Computed values

Calculations on GaIn3S2Se2 in P3m1, no. 156 with HSE06@PBE yield a theoretical minimum direct energy gap of 1.244 eV.

Calculations on Cd3SeTe2 in I-4m2, no. 119 (+1.6% biaxial strain in (001), no Poisson relaxation) with PBE0@PBE (remark: doubtful: the k-mesh, or the interpolation on it, may be too coarse) yield a theoretical minimum direct energy gap of 1.867 eV.

In experiments on unstrained GaAs (F-43m), the band gap is 1.43 eV (bulk). Calculations on WZ gallium(III) arsenide (uniaxial ε_[0001] = +1.5%, ε_⊥ = 0) with PW91 (remark: doubtful: the gap is so narrow that the bands may be crossed or inverted) yield a theoretical minimum direct energy gap of 0.022 eV.

Calculations on Cl6CsLi4Rb in C2/m, no. 12 ((001) biaxial strain, ε = +1%) with GLLB-SC yield a theoretical minimum direct energy gap of 9.171 eV.

With HSE06@PBE, we obtain for AlInPSb in Pmm2, no. 25 (uniaxially strained by +0.75% along [100]) a theoretical minimum direct energy gap of 0.911 eV.

With mBJ, we obtain for BaO6PbSnTi in F-43m, no. 216 (uniaxially strained by +2.4% along [001]) a theoretical minimum direct energy gap of 3.025 eV.

With PBEsol+D3(BJ), we obtain for GeO4Si in C222_1, no. 20 (uniaxial ε_[001] = +2%, ε_⊥ = 0) a theoretical minimum direct energy gap of 4.210 eV.

With LDA, we obtain for AlGaIn2O6 in Cm, no. 8 ((001) biaxial strain, ε = +1%) a theoretical minimum direct energy gap of 1.425 eV.

When MgGeN2 (Pna21) is measured, the band gap is 4.28 eV (film, optical transmittance). Calculations on magnesium germanium nitride in P3m1, no. 156 (under +4.5% shear between [1-100] and [0001]) with HSE yield a theoretical minimum direct energy gap of 1.431 eV.

As measured, ZrNCl (R-3m) has a smallest direct gap of 3.4 eV (at an unstated temperature, by optical absorption). With vdW-DF2, we obtain for FeOCl-type zirconium nitride chloride a theoretical minimum direct energy gap of 1.799 eV.

Calculations on Bi2BrLuO4 in P4/mmm, no. 123 (using the NdBi2O4Br cell parameters) with SCAN yield a theoretical minimum direct energy gap of 1.855 eV.

In the lab, BiI (C2/m) shows a band gap of 0.14 eV (ARPES on cleaved). With PBE+D3(BJ), we obtain for beta-BiI in C2/m (+1.5% uniaxial strain along [100], other dimensions held) a theoretical minimum direct energy gap of 0.647 eV.

When NaNbO3 (Pbcm) is measured, the smallest direct gap is 4.45 eV (295 K, spectroscopic ellipsometry). Calculations on sodium niobium oxide in R3m, no. 160 with GGA-PBEsol yield a theoretical minimum direct energy gap of 3.228 eV.

Measurements on GaAs0.5Sb0.5 (alloy, F-43m) find a band gap of 0.81 eV. Calculations on CuAu-ordered AsGa2Sb with mBJ yield a theoretical minimum direct energy gap of 0.749 eV.

Experimentally, unstrained CdS (sphalerite, F-43m) has a band gap of 2.4 eV. Calculations on zinc-blende CdS in F-43m (+4.5% shear strain between [001] and [110]) with GW (G₀W₀@PBEsol) yield a theoretical minimum direct energy gap of 1.771 eV.

With PBEsol0, we obtain for AlIn2N3 in I-4m2, no. 119 (using the Ga2AlN3 cell parameters) a theoretical minimum direct energy gap of 2.951 eV.